Simulation summary

Ho<sub>2</sub>Au<sub>2</sub>Sn [#136]
functional: r²SCAN
bare plasma frequency ω<sub>pl</sub>: 3.30 eV
rms Fermi velocity ⟨v_F²⟩^(1/2): 5.43 ×10⁵ m/s
electrical resistivity times electron MFP: 27.1 ×10⁻¹⁶ Ω m²
ħω_p,min: 2.81 eV
max. plasma freq.: 4.10 eV
best-axis ρλ: 16.5 ×10⁻¹⁶ Ω m²

C8H8Br2F2 [P21/c]
functional: r2SCAN+rVV10
minimum C–H interatomic distance: 1.08 angstrom
minimum C–F interatomic distance: 1.37 angstrom
minimum C–Br interatomic distance: 1.93 angstrom

yttrium borohydride monoammoniate [#36]
functional: r2SCAN+rVV10
Bader partial charge averaged over N sites: -1.22 e
Bader partial charge averaged over H sites: -0.42 e
Bader partial charge averaged over Y sites: 2.16 e
Bader partial charge averaged over B sites: 1.78 e

Zn<sub>4</sub>Mn<sub>5</sub>Te<sub>3</sub>O<sub>18</sub> [#15]
functional: r2SCAN+U
average electron effective mass: 0.33 m_e

C17H20ClN [P21]
functional: r2SCAN+rVV10
density-of-states mass of conduction electrons: 5.4 m_e
effective density of states at the conduction band edge at 300 K: 3.1e+20 cm⁻³
E<sub>CB2</sub> − E<sub>CB1</sub>: 0.00 eV
m*<sub>DOS</sub>,h: 22 m_e
hole effective density of states (Nv) at 300 K: 2.6e+21 cm⁻³
energy separation between the two highest valence bands: 0.00 eV

Zr<sub>3</sub>Pt<sub>2</sub>AuAl<sub>3</sub> [#189]
functional: r²SCAN
partial DOS of Zr 4d states at E<sub>F</sub> per eV and Zr atom: 0.73
partial DOS of Pt 5d states at E<sub>F</sub> per eV and Pt atom: 0.20
partial DOS of Au 5d states at E<sub>F</sub> per eV and Au atom: 0.071
partial DOS of Al 3p states at E<sub>F</sub> per eV and Al atom: 0.22

Ca<sub>3</sub>MoN<sub>4</sub> [#31]
functional: r²SCAN
E<sub>form</sub>: -1.21 eV atom⁻¹

LaGaSn [#9]
functional: r²SCAN
real dielectric function ε<sub>1</sub>(633 nm): 7.6
ε″(633 nm): 21

Sc<sub>4</sub>GaC<sub>2</sub>S [#187]
functional: r²SCAN
λ at the reflectance dip: 400 nm
R at the reflectance dip: 29 %

Sc<sub>2</sub>PdCuIn<sub>4</sub> [#38]
functional: r²SCAN
absorptive part of the interband relative permittivity at 3 eV: 20
absorptive part of the interband relative permittivity at 5 eV: 8.0

GaSnBi2 [P4/mmm]
functional: r2SCAN+rVV10
minimum Ga–Bi interatomic distance: 3.38 angstrom
minimum Sn–Bi interatomic distance: 3.38 angstrom

MgTiNiIr [F-43m]
functional: r²SCAN
minimum Mg–Ir interatomic distance: 2.64 angstrom
minimum Ti–Ni interatomic distance: 2.64 angstrom

Ba<sub>6</sub>SnNb<sub>4</sub>O<sub>18</sub> [#166]
functional: r2SCAN with spin–orbit coupling
spin splitting of the valence band: 0.00 meV
valence-band spin-splitting coefficient α: 0.00 eV Å
conduction band spin-splitting energy: 0.00 meV
spin-splitting coefficient α<sub>CB</sub>: 0.00 eV Å

Sm<sub>3</sub>Os [#62]
functional: r²SCAN
number of electrons in occupied 5d states per Sm atom: 2.1
centre of gravity of the occupied Sm 5d states with respect to the Fermi energy: -1.72 eV
number of electrons in occupied 5d states per Os atom: 7.2
centre of gravity of the occupied Os 5d states with respect to the Fermi energy: -2.08 eV

Ba<sub>3</sub>Sr<sub>9</sub>Al<sub>4</sub>O<sub>16</sub>F<sub>4</sub> [#89]
functional: r²SCAN
m<sub>e</sub>* in the ab plane: 0.82 m_e
conduction-band effective mass along c: 0.59 m_e

Sc<sub>2</sub>FeCo<sub>3</sub> [#166]
functional: r²SCAN
minimum Fe–Co interatomic distance: 2.42 angstrom
minimum Sc–Co interatomic distance: 2.81 angstrom

YCuAl [#189]
functional: r²SCAN
theoretical energy band gap: 0.00 eV

KTi6S8 [P-3]
functional: r²SCAN
Bader partial charge averaged over K sites: 0.86 e
Bader partial charge averaged over Ti sites: 1.59 e
Bader partial charge averaged over S sites: -1.30 e

La<sub>2</sub>In<sub>3</sub> [#127]
functional: r²SCAN
free-carrier plasma energy without interband screening: 2.74 eV
first (lowest) plasmon energy: 11.54 eV
plasmonic quality factor −ε<sub>1</sub>/ε<sub>2</sub> at 633 nm: 0.19
solar-weighted absorptance of an optically thick sample: 42 %
visible light transmittance of a 10 nm film: 24 %
width of the hyperbolic frequency range: 0.00 eV

Y<sub>3</sub>PdAg [#2]
functional: r²SCAN
density of states at the Fermi level: 0.86 per eV per atom

KSnO(AsO<sub>4</sub>) [#33], 119Sn Mössbauer spectrum
functional: r²SCAN
mean isomer shift δ with respect to CaSnO<sub>3</sub> or SnO<sub>2</sub>: 0.05 mm/s

Ag<sub>2</sub>CoCl<sub>4</sub> [#121]
functional: r2SCAN+U+rVV10
mean Bader basin volume V<sub>Bader</sub> of Ag: 20.7 Å^3
mean Bader basin volume V<sub>Bader</sub> of Co: 13.2 Å^3
mean Bader basin volume V<sub>Bader</sub> of Cl: 27.9 Å^3

CaMg11Rh [C2/m]
functional: r²SCAN
absorptive part of the interband relative permittivity at 0.5 eV: 134
absorptive part of the interband relative permittivity at 0.75 eV: 76
absorptive part of the interband relative permittivity at 1 eV: 42
absorptive part of the interband relative permittivity at 1.25 eV: 27
absorptive part of the interband relative permittivity at 1.5 eV: 20
absorptive part of the interband relative permittivity at 2 eV: 14

Au<sub>2</sub>ScO<sub>4</sub> [#15]
functional: r²SCAN
energy separation to the next valence band of the same spin: 0.00 eV

U<sub>2</sub>O<sub>2</sub>Cl<sub>5</sub> [#65]
functional: r2SCAN+U
average electron effective mass: 3.10 m_e

ScTe<sub>5</sub> [#8]
functional: r2SCAN+rVV10
shortest Te–Te bond length: 2.73 angstrom
minimum Sc–Te interatomic distance: 3.00 angstrom

C6H20N6O8Pt [P-1]
functional: r2SCAN+rVV10
V/N: 9.0 Å3/atom
expt.: volume 9.38 Å³/atom (100 K, diffraction)

YbGa2H2 [P-3m1]
functional: r²SCAN
Bader partial charge averaged over Yb sites: 1.49 e
Bader partial charge averaged over Ga sites: -0.20 e
Bader partial charge averaged over H sites: -0.55 e

Ni<sub>3</sub>Al<sub>2</sub>Si [#65]
functional: r²SCAN
minimum Ni–Al interatomic distance: 2.45 angstrom
minimum Ni–Si interatomic distance: 2.45 angstrom

ZrCuIn [F-43m]
functional: r²SCAN
density of states at the Fermi level: 0.038 per eV per atom

NiRh3Pt4 [I4/mmm]
functional: r²SCAN
DOS at the Fermi level (SOC included): 1.25 per eV per atom
E<sub>coh</sub> (SOC): 5.16 eV atom⁻¹

MgMn<sub>10</sub>N<sub>8</sub> [#12]
functional: r²SCAN
partial DOS of Mn 3d states at E<sub>F</sub> per eV and Mn atom: 0.46
partial DOS of N 2p states at E<sub>F</sub> per eV and N atom: 0.15